intermetallic SrRh2Al3 (Cmcm) by r2SCAN -> density 5.48 g/cm³, energy above competing phases 41 meV/atom, cohesive energy 4.73 eV/atom, states at Fermi level 0.36 per eV per atom
B2 YRh(110) surface (Pm-3m) by r2SCAN -> surface energy 1.41 J/m2
cubic SrNbO3 by r2SCAN -> volume 13.2 Å³/atom [experiment: SrNbO3 (Pnma): volume 13.07 Å³/atom (diffraction)]
intermetallic Mg2IrSn (P63/mmc) by r2SCAN -> volume 19.2 Å³/atom
alpha-Ga4GeO8 by r2SCAN+rVV10 -> electron effective mass 0.29 m_e
Al1 B7 F56 Sn16 (Cm) by r2SCAN+rVV10 -> formation energy -2.76 eV/atom
Bi14MoO24 (P1), Mo on Bi's site by r2SCAN, against HSE06's band edges -> defect's donor level, below the conduction-band bottom 0.85 eV, defect's acceptor level, above the valence-band top 3.22 eV, defect's deepest level, from the nearer band edge 1.38 eV
intermetallic Fe11Rh5 (P4/mmm) by r2SCAN -> energy of the cheapest swap of two unlike atoms -0.11 eV
intermetallic Zr6Rh7Ga16 (Fm-3m) by PBEsol -> volume 15.8 Å³/atom
intermetallic LiAg3Au3 (Cmmm) by r2SCAN -> magnetic moment 0.00 μB/atom
intermetallic TaW (Cmmm) by r2SCAN+rVV10 -> bulk modulus 261 GPa
Hf7 Mo1 O56 P16 (P1) by HSE06 -> calculated band gap 2.16 eV
ScZr2Sb (scandium zirconium antimonide) (P42/mmc), (221) surface plane by r2SCAN -> work function 3.44 eV
monoclinic aluminum orthoniobate, start: r²SCAN by GW (G0W0@r2SCAN) -> calculated band gap 6.06 eV
intermetallic Ho5Tl4(30-32) surface (P63/mcm) by r2SCAN -> surface energy 1.10 J/m2
Zn3Al2S6 (zinc aluminum sulfide) (R3) by HSE06 -> calculated band gap 3.79 eV
HfMoZn4 (F-43m) by r2SCAN -> bulk modulus 153 GPa
NaCu2S2 (sodium copper sulfide) (P-3m1), (20-21) surface plane by r2SCAN -> surface energy 0.40 J/m2
As7 F48 N8 S16 Ta1 (C2/m) by HSE06 -> calculated band gap 3.34 eV
La2 O9 Si3 (P63/m) by r2SCAN+U, at the ground state's structure -> estimated depth of Ce³⁺'s 5d level below the conduction band 0.69 eV
intermetallic Co14Au(110) surface (P42/mnm) by r2SCAN -> surface energy 1.91 J/m2
AgZnPO4 (silver zinc phosphate) (P21/c) by r2SCAN -> density 4.53 g/cm³, energy above competing phases -9 meV/atom, cohesive energy 4.51 eV/atom
MoI2 (molybdenum(II) iodide) (Cmce) by r2SCAN+rVV10 -> calculated band gap 1.88 eV
Nb2BN (Cmcm) by PBEsol -> density 8.06 g/cm³, energy above competing phases 13 meV/atom, states at Fermi level 0.27 per eV per atom [experiment: density 7.85 g/cm³ (orthorhombic, powder, X-ray density, nitrogen-deficient Nb2BN(1-x), X-ray diffraction)]